Formula, Space group, Functional, Anisotropic Eliashberg T_c [K], experimental value
tungsten diphosphide, Cmc2₁, anisotropic Eliashberg theory in PBEsol, 0.0, -
Ra3Pd2PtCd3, P-62m, anisotropic Eliashberg theory in PBEsol, 0.0, -
LaRhSiH, P4/nmm, anisotropic Eliashberg theory in PBEsol, 0.3, -
LaIr2Si2, I4/mmm, anisotropic Eliashberg theory in PBEsol, 0.1, "LaIr2Si2 (P4/nmm): superconducting temperature 1.24 K (by heat capacity, on a polycrystal)"
TiNbIn, P6₃/mmc, anisotropic Eliashberg theory in PBEsol, 0.0, -
SrHg, Pm3̄m, anisotropic Eliashberg theory in PBEsol, 0.0, -
Pt₂CuGa, P4/mmm, anisotropic Eliashberg theory in PBEsol, 0.0, -
TaWC, P3m1, anisotropic Eliashberg theory in PBEsol, 0.0, -
NbOs₃, Pm3̄m, anisotropic Eliashberg theory in PBEsol, 8.6, -
Sc₂MoC₂N, P6₃/mmc, anisotropic Eliashberg theory in PBEsol, 35.6, -
ScTiRhPd, F-43m, anisotropic Eliashberg theory in PBEsol, 6.7, -
NaPdAg, Imma, anisotropic Eliashberg theory in PBEsol, 0.0, -
LiAl7, Fm-3m, anisotropic Eliashberg theory in PBEsol, 0.7, -
NaPd₃Sb₂, P6mm, anisotropic Eliashberg theory in PBEsol, 1.4, -
Ca₂AlGe₂, P4/mbm, anisotropic Eliashberg theory in PBEsol, 7.0, -
vulcanite cupric telluride, Pmmn, anisotropic Eliashberg theory in PBEsol, 2.4, -
half-Heusler HfRuSb, -, anisotropic Eliashberg theory in PBEsol, 2.4, -
SrCoB, P4/nmm, anisotropic Eliashberg theory in PBEsol, 0.0, -
La₂YTh, P4/mmm, anisotropic Eliashberg theory in PBEsol, 7.3, -
WMoB2, Amm2, anisotropic Eliashberg theory in PBEsol, 5.0, -
ScPd₂Be₃, P6/mmm, anisotropic Eliashberg theory in PBEsol, 11.1, -
Th₂Au, I4/mcm, anisotropic Eliashberg theory in PBEsol, 3.4, superconducting temperature 3.08 K
LaRu₂Ga₂H, P4/mmm, anisotropic Eliashberg theory in PBEsol, 16.4, -
Ti3TaIn2C2, P3m1, anisotropic Eliashberg theory in PBEsol, 0.1, -